Calculations on PbHfO3 (Pnma) with r²SCAN+rVV10 yield a theoretical band gap of 2.54 eV. When PbHfO3 (perovskite, Pbam) is measured, the band gap is 3.4 eV (optical measurement). With HSE06, we obtain for Li₂SiTeO₆ (P3̄1c) a theoretical band gap of 5.42 eV.